{"formula": "monoclinic CsPdBr3", "sg": "C2/m, monoclinic", "case": "(100) in-plane biaxial strain of +4.5%", "xc": "DFT-r2SCAN", "calculated band gap Eg [eV]": 1.5}
{"formula": "Na2MgHgF6", "sg": "R3", "case": "+1% uniaxial strain along [1-100], other dimensions held", "xc": "DFT-HSE06", "calculated minimum direct energy gap [eV]": 5.060}
{"formula": "hexagonal CrP2", "sg": "P-6m2, hexagonal", "xc": "MS2", "remark": "doubtful: the gap is so narrow that the bands may be inverted", "directional harmonic mean hole mass ⟨1/mh*⟩⁻¹ [mₑ]": 0.574}
{"formula": "In3BN2P2", "sg": "P-4m2", "xc": "LAK", "E_f [eV per atom]": -0.1}
{"formula": "tetragonal Ti3AuAl2", "sg": "P4/mmm, tetragonal", "xc": "DFT-PBEsol", "second-order elastic constant C33 [GPa]": 187.5, "second-order elastic constant C44 [GPa]": 112.2, "direction-averaged Drude plasma frequency [eV]": 4.322, "basal-plane Drude plasma energy ħω_p [eV]": 4.753, "c-axis unscreened plasma energy [eV]": 3.296, "orientationally averaged ρλ figure of merit [10⁻¹⁶ Ω m²]": 9.626}
{"formula": "trigonal NaInGeF6", "sg": "P312, trigonal", "xc": "PET-MAD-S 1.6 (machine-learned potential)", "lowest Γ-point phonon frequency excluding acoustic modes (imaginary reported as negative) [cm-1]": 37.13}
{"formula": "cubic MgRhNiIn", "sg": "F-43m, cubic", "xc": "MACE-MPA-0 (machine-learned potential)", "cell volume per atom [Å^3/atom]": 16}
{"formula": "tetragonal CoCuAl", "sg": "I4mm, tetragonal", "case": "uniaxial strain ∥ [110]: -1.2%", "xc": "HISS", "calculated band gap Eg [eV]": 0.0}
{"formula": "BaPbO3", "sg": "R-3", "xc": "DFT-r2SCAN", "lowest Γ-point phonon frequency excluding acoustic modes (imaginary reported as negative) [cm-1]": 93.15, "orientationally averaged electronic relative permittivity εr,∞": 4.477, "zero-frequency electronic refractive index (directional average)": 2.116, "birefringence (ne − no)": -0.171}
{"formula": "cubic Gd3AlC", "sg": "Pm-3m, cubic", "case": "(001) in-plane biaxial strain of -2.4%", "xc": "PBEsol+U", "magnetic moment [μB per atom]": 4.3}
{"formula": "BaSrH3Cl", "sg": "C2/m", "xc": "DFT-r2SCAN", "lowest Γ-point phonon frequency excluding acoustic modes (imaginary reported as negative) [cm-1]": 68.23, "orientationally averaged electronic relative permittivity εr,∞": 3.819, "zero-frequency electronic refractive index (directional average)": 1.954}
{"formula": "tetragonal TiRhZn", "sg": "P4mm, tetragonal", "xc": "PET-OMat-S (machine-learned potential)", "cell volume per atom [Å^3/atom]": 15}
{"formula": "orthorhombic Sc2SiO5", "sg": "Cmc21, orthorhombic", "xc": "DFT-r2SCAN", "directional harmonic mean hole mass ⟨1/mh*⟩⁻¹ [mₑ]": 1.953, "arithmetic mean of the Voigt and Reuss shear moduli [GPa]": 78.02, "Hill-averaged Young's modulus [GPa]": 197.7, "Poisson's ratio (Voigt–Reuss–Hill average)": 0.267, "polycrystalline longitudinal elastic wave velocity vl [km s⁻¹]": 8.272}
{"formula": "rhombohedral Ti2CO", "sg": "R3m, rhombohedral", "xc": "PBEsol+DMFT", "largest lasting magnetic moment of any d shell in the paramagnetic regime [μB]": 0.035, "max. instantaneous d moment [μB]": 1.514, "quasiparticle mass renormalization": 1.153}
{"formula": "trigonal In2NP", "sg": "P3m1, trigonal", "case": "(0001) in-plane biaxial strain of +0.75%", "xc": "LAK", "cell volume per atom [Å^3/atom]": 21}
{"formula": "CsGaPH", "sg": "P3m1", "xc": "PET-MAD-S 1.6 (machine-learned potential)", "cell volume per atom [Å^3/atom]": 23}
{"formula": "trigonal Sn4Ge7Si", "sg": "P3m1, trigonal", "xc": "DFT-r2SCAN", "remark": "without LO-TO splitting", "highest optical phonon frequency at Γ [cm-1]": 363}
{"formula": "orthorhombic LaSi3", "sg": "Pmmn, orthorhombic", "xc": "SOGGA", "E_f [eV per atom]": -0.5}
{"formula": "anatase (TiO2)", "case": "uniaxial strain ∥ [100]: -0.75%", "xc": "DD-PBE0", "calculated band gap Eg [eV]": 3.6, "expt.": "unstrained TiO2 (anatase, I41/amd): band gap 3.15 eV"}
{"formula": "monoclinic LuHOSe", "sg": "P21/m, monoclinic", "xc": "DFT-PBEsol", "E_f [eV per atom]": -2.0}
{"formula": "monoclinic WAs2", "sg": "C2/m, monoclinic", "case": "(001) in-plane biaxial strain of +0.5%", "xc": "MS-B86bl", "cell volume per atom [Å^3/atom]": 17}
{"formula": "trigonal BaTa2O6", "sg": "P-31m, trigonal", "xc": "DFT (LDA)", "electron band mass [mₑ]": 1.81}
{"formula": "tetragonal EuC2", "sg": "I4/mmm, tetragonal", "xc": "HISS", "magnetic moment [μB per atom]": 2.3, "expt.": "EuC2 (C2/c): saturation moment per atom 2.233 μB (ceramic, 2.5 K, vibrating sample magnetometry up to 14 T)"}
{"formula": "orthorhombic BeCdSe2", "sg": "Pna21, orthorhombic", "xc": "DFT-r2SCAN", "orientationally averaged electronic relative permittivity εr,∞": 6.078, "zero-frequency electronic refractive index (directional average)": 2.465}
{"formula": "Ga2Al4P3As3", "sg": "P3m1", "xc": "DFT-PBEsol", "directional harmonic mean hole mass ⟨1/mh*⟩⁻¹ [mₑ]": 0.304, "arithmetic mean of the Voigt and Reuss shear moduli [GPa]": 42.84, "Hill-averaged Young's modulus [GPa]": 108.6, "second-order elastic constant C11 [GPa]": 140.8, "second-order elastic constant C12 [GPa]": 52.59}
{"formula": "rhombohedral In2Ga5As6Sb", "sg": "R3m, rhombohedral", "xc": "DFT-PBEsol", "calculated band gap Eg [eV]": 0.0}
{"formula": "WV3C4", "sg": "P-6m2", "xc": "DFT-HSE06", "calculated band gap Eg [eV]": 0.0}
{"formula": "cubic ScZn3", "sg": "Pm-3m, cubic", "xc": "r2SCAN+SOC", "E_f [eV per atom]": -0.3}
{"formula": "tetragonal WGe", "sg": "P4/nmm, tetragonal", "xc": "WC", "remark": "without LO-TO splitting", "highest optical phonon frequency at Γ [cm-1]": 221}
{"formula": "monoclinic Tl3SeCl", "sg": "C2/m, monoclinic", "case": "lattice fixed to that of Tl3SCl", "xc": "DFT-HSE06", "calculated band gap Eg [eV]": 0.4}
{"formula": "monoclinic ordered GeS0.5Te1.5", "sg": "Cm, monoclinic", "case": "lattice fixed to that of Si2STe3", "xc": "rVV10", "mean density of states in a window of roughly ±0.2 eV centred on EF [states/eV per atom]": 0.499}
{"formula": "cubic Fe2Pd", "sg": "Fd-3m, cubic", "xc": "DFT-r2SCAN", "bulk elastic modulus [GPa]": 172}